Simulation summary

NaBiTeSe [P3m1], P3m1 order with 17% unlike pairs by HSE06@PBE => calculated bandgap energy 1.02 eV
CoAl3 [P4/mmm, #123] by LDA => lowest optical phonon frequency at Γ (imaginary shown as negative) 94.67 1/cm
Sb3NTe3 [P-62m, #189] by PBE => formation energy per atom 0.20 eV atom⁻¹
In3Ga2Sb5 [R3m], -3% biaxial strain in the (0001) plane, other dimensions held by PBEsol => mean nearest-neighbor separation 2.670 Å, minimum first-shell coordination distance d_min of Sb 2.613 Å, maximum first-shell bond length around antimony 2.780 Å
MgSnO2 [Imma, #74], at 8 GPa by rev-vdW-DF2 => calculated bandgap energy 1.01 eV
In3Al2P5 [I-4m2] by GFN1-xTB (tight binding) => volume per atom 24.4 Å³/atom
YScGaN3 [P3m1] by GLLB-SC => electron effective mass m* 0.42 m_0
Sr2SbCl [P3m1, #156] by PET-OMat-S (machine-learned potential) => elastic stiffness c44 3.63 GPa, Voigt-Reuss-Hill Poisson ratio ν_VRH 0.356, longitudinal wave velocity of the polycrystalline aggregate 3.088 km s⁻¹, aggregate shear-wave velocity VS 1.459 km s⁻¹, θD from the mean sound velocity 142.2 K
titanium orthosilicate [Cmmm, #65] by r2SCAN => volume per atom 9.1 Å³/atom
NbMoS3Se [P3m1, #156] by PBE+D3(BJ) => lattice parameter a 3.251 Å, length of lattice vector c 12.16 Å, theoretical density 5.433 g cm⁻³, mean nearest-neighbor separation 2.454 Å
TiNbO4 [I-4m2] by PBEsol (remark: doubtful: it includes the strain energy of another functional's geometry) => E − E(P-421m) 26.17 meV atom⁻¹
Al2AsSb [R3m], +2% biaxial strain in the (11-20) plane by rVV10 (remark: without LO-TO splitting) => maximum zone-center phonon frequency (no LO-TO splitting) 323 1/cm
CuAu-ordered In0.5Ga0.5P [P-4m2, #115] by HSE06 => calculated bandgap energy 1.70 eV; vs lab value: In0.5Ga0.5P (alloy, F-43m): band gap 1.9 eV (298 K, direct, random alloy (disordered Ga/In))
MoCoSi [F-43m, #216] by PBE => density of states N(E) averaged over approximately EF ± 0.2 eV 1.471 states/eV per atom, average band velocity magnitude at EF 1.836 10⁵ m/s, spin polarisation near the Fermi level 11.00 %, largest atomic spin magnetic moment 0.096 Bohr magnetons
ZrSiC2 [Pm, #6] by PET-OMAD-S (machine-learned potential) (remark: without LO-TO splitting) => maximum zone-center phonon frequency (no LO-TO splitting) 845 1/cm
ordered Si0.5Ge0.125Sn0.375 [P2, #3] by GFN1-xTB (tight binding) => modulus of rigidity (Hill average) 22.30 GPa, aggregate Young's modulus Y (VRH) 60.42 GPa, Voigt-Reuss-Hill Poisson ratio ν_VRH 0.354, empirical Vickers hardness estimate 3.368 GPa, longitudinal wave velocity of the polycrystalline aggregate 4.672 km s⁻¹, aggregate shear-wave velocity VS 2.218 km s⁻¹
ZnGeSi2O7 [C2] by rigid-ion Morse (force field) => modulus of rigidity (Hill average) 80.68 GPa, aggregate Young's modulus Y (VRH) 210.5 GPa
NiPS3, sheet by revPBE (remark: not the ground state) => largest atomic spin magnetic moment 1.281 Bohr magnetons
KI [Pm-3m] by LDA => volume per atom 35.2 Å³/atom; vs lab value: KI (Fm-3m): volume 44.09 Å³/atom (diffraction)
Li4AgBr5 [R-3m, #166] by PBE => volume per atom 21.8 Å³/atom
Li4Rh2HgPb [R3m, #160] by PBE => density of states N(E) averaged over approximately EF ± 0.2 eV 0.355 states/eV per atom
CuAu-ordered InGaSb2 [P-4m2] by MACE-MPA-0 (machine-learned potential) => lowest optical phonon frequency at Γ (imaginary shown as negative) 50.20 1/cm
Rb3Lu2P3 [R-3m, #166] by PBEsol => theoretical density 3.653 g cm⁻³, mean nearest-neighbor separation 2.923 Å, lattice parameter a 8.627 Å, length of lattice vector c 14.80 Å, mean Lu-site bond distance (CN = 3) 2.574 Å
ordered Sn0.5Ge0.5O2 [Cmmm, #65], +1.6% uniaxial strain along [100] by PBE => maximum first-shell bond length around tin 2.116 Å, mean transverse strain ε_trans -0.242 %
titanium dioxide(B), +1.5% biaxial strain in the (100) plane by PBEsol => electron effective mass m* 1.97 m_0; vs lab value: unstrained TiO2 (anatase, I41/amd): electron mass 1 m_e (approximate)
SbNbO4 [Pmn21] by PBE => volume per atom 19.4 Å³/atom; vs lab value: SbNbO4 (Pna21): volume 13.47 Å³/atom (diffraction)
SiO2 [Imma] by r2SCAN (remark: doubtful) => orientationally averaged effective hole mass (harmonic average) 1.897 m_0
ScNi6AsP3 [P-6m2, #187], -2.4% uniaxial strain along [0001] by PBE => lattice parameter a 6.763 Å, length of lattice vector c 3.466 Å, theoretical density 6.833 g cm⁻³, mean nearest-neighbor separation 2.321 Å, minimum first-shell coordination distance d_min of Ni 2.205 Å, maximum first-shell bond length around nickel 2.761 Å
In3Cu5O4 [C2/m, #12] by PBE => volume per atom 17.1 Å³/atom
ordered Hf0.25Ti0.75O2 [C222, #21], +2.4% uniaxial strain along [010] by PBE => calculated minimum direct band gap 2.499 eV
WGeO4 [Pnna, #52] by r2SCAN+rVV10 => formation energy per atom -1.96 eV atom⁻¹
Li2ScTaS4 [P2/m, #10] by PBE => volume per atom 16.9 Å³/atom